Computed values

We ran r²SCAN+U on monoclinic U3F12·H2O [Cm] and found that its volume is 13.4 Å³/atom. Experimentally, it has a volume of 13.32 Å³/atom (100 K, diffraction).